Simulation summary

r2SCAN shifted to the HSE06 gap gives Ca3La3(BO3)5 (P63mc) a refractive index n (λ → ∞) of 1.79, an optical dielectric constant of 3.19, an index of refraction n for 589 nm light of 1.81, a birefringence in the long-wavelength limit of 0.020, a birefringence Δn at 589 nm of 0.021 and an Abbe number V_d of 61.
DFT (r2SCAN) gives AlGa2Au6 (No. 12) a mean imaginary dielectric constant ε₂ due to interband transitions at wavelengths of 800 to 2500 nm of 50.
DFT (r2SCAN) predicts that MgLa2O4 (No. 64) has a m_e* along c of 0.70 m0, an effective mass of electrons along the crystallographic a axis of 0.95 m0 and an electron effective mass along b of 2.0 m0.
DFT (r2SCAN) gives CuIrSc3 (No. 63) a CIE L* of 71, a CIELAB a* (+ red, − green) of 3, a color parameter b* of 11 and a metric chroma C*_ab of 11.
r2SCAN+U predicts that CrNiNa2F7 (No. 74) has a Cr–F nearest-neighbor distance of 1.91 Å, a Ni–F nearest-neighbor distance of 1.96 Å and a Na–F nearest-neighbor distance of 2.21 Å.
DFT (r2SCAN) gives GaAlS3 (Pnma) an energy above the convex hull of 0.0 meV atom⁻¹, a cohesion energy of 4.09 eV atom⁻¹ and a D_calc of 3.07 g cm⁻³.
r2SCAN+rVV10 predicts that BiSnLa4Se2 (No. 10) has a density of states at the Fermi level of 0.32 per eV per atom.
r2SCAN+rVV10 gives C6H7NO5 (No. 2) a V/N of 9 A^3/atom. Experimentally, it has a volume of 9.39 Å³/atom (273 K, diffraction).
hybrid DFT (HSE06) predicts that ZnCdF5 (No. 15) has a calculated smallest direct gap of 0.46 eV.
DFT (r2SCAN) gives GaIrY2 (No. 123) a density of states at the Fermi level of 0.43 per eV per atom.
r2SCAN shifted to the HSE06 gap gives InZnBiS4 (No. 74) a calculated absorption threshold measured from the band-gap energy of 1.23 eV, a photon energy hν at the 10 per micron onset of direct absorption of 2.96 eV, an α at 589 nm (direct transitions only) of 0.00 per μm and an ideal PCE at 0.5 μm absorber thickness (direct transitions only) of 5.9 %.
r2SCAN+U predicts that CrAlAsO6 (No. 163) has a bare Drude plasma energy of 1.66 eV, a smallest eigenvalue of the unscreened plasma frequency tensor of 1.20 eV, a lowest bulk plasmon energy of 1.55 eV, an extent of the optically clear region above the plasmon energy of 2.38 eV, a solar energy absorption of an opaque layer of 80 % and a T_vis of a 10 nm film of 90 %.
DFT (r2SCAN) predicts that InGa9Al2 (P4/mmm) has a D_calc of 6.04 g cm⁻³.
DFT (r2SCAN) predicts that La6InGa2 (Immm) has a density of states at the Fermi level of 0.91 per eV per atom.
DFT (r2SCAN) predicts that Mn4ZrSc (No. 216) has a density of states at the Fermi level of 0.69 per eV per atom.
DFT (r2SCAN) gives Ga13Zn3 (No. 8) a mean net atomic charge of Zn from Bader analysis of 0.01 e and a mean net atomic charge of Ga from Bader analysis of 0.00 e.